Simulation summary

compound  symmetry  case  theory  remark  result  experimental value
HfTiFe4  P-3m1  -  DFT-PBEsol  -  calculated Eg 0.00 eV  -
ordered Sr0.25Ca0.75Au  P3m1, trigonal  -  PET-OMat-S (machine-learned potential)  -  K0 29 GPa  -
Cs2PdF3I  Amm2, orthorhombic  -  DFT-PBEsol  -  V/N 25.9 Å³ per atom  -
Lu2Pt5Si2  P4/mmm, tetragonal  -  DFT-r2SCAN  -  C33 288.7 GPa; C44 91.06 GPa; Poisson's ratio (Voigt–Reuss–Hill average) 0.339; longitudinal acoustic velocity (polycrystalline average) 4.180 km/s; transverse sound velocity vt of the polycrystalline aggregate 2.063 km/s; Debye temperature from elastic wave velocities 270.0 K  -
Bi2OS2  P4/nmm, tetragonal  -  rev-vdW-DF2  doubtful: it includes the strain energy of another functional's geometry  enthalpy of formation -0.83 eV/atom  -
Se2Br  C2/m, monoclinic  -  rev-vdW-DF2  -  V/N 27.9 Å³ per atom  -
CaPbY4O8  F-43m, cubic  -  DFT-PBEsol  -  V/N 16.0 Å³ per atom  -
Ti2SnPtTe8  P2/m  -  PET-MAD-S 1.6 (machine-learned potential)  doubtful: it includes the strain energy of another functional's geometry  enthalpy of formation -0.51 eV/atom  -
Li2AgIn  F-43m, cubic  -  DFT-PBEsol  -  enthalpy of formation -0.31 eV/atom  -
Sr4As2ClBr  P-1, triclinic  -  DFT-HSE06  -  calculated lowest direct bandgap 1.288 eV; reciprocal of the direction-averaged inverse hole effective mass 0.369 m₀  -
B2 TiPd  Pm-3m, cubic  -  DFT-r2SCAN  -  a 3.157 angstrom; theoretical density 8.139 g cm⁻³; ⟨dNN⟩ 2.734 angstrom; smallest first-neighbour distance of titanium 2.734 angstrom; maximum distance from Ti to its first-shell neighbors 2.734 angstrom  a = 3.18 Å (diffraction)
NaNCO  R3m, rhombohedral  +2.4% biaxial strain in the (0001) plane  DFT (LDA)  -  V/N 13.3 Å³ per atom  unstrained NaNCO (R3m): volume = 13.93 Å³/atom (diffraction)
K4Au4SnPb  C2, monoclinic  -  DFT-r2SCAN  -  calculated Eg 0.00 eV  -
MnAl2Ga  P6_3/mmc, hexagonal  spins up-down-up-down  DFT-PBEsol  -  calculated Eg 0.00 eV  -
cotunnite-type CdF2  -  +2% biaxial strain in the (010) plane  DFT-r2SCAN  -  strain energy per atom 4.108 meV per atom; ⟨σ∥⟩ (tension positive) 3.023 GPa  -
Rb2BaSn2Se4  C2/m, monoclinic  -  SG4  doubtful  reciprocal of the direction-averaged inverse hole effective mass 0.599 m₀  -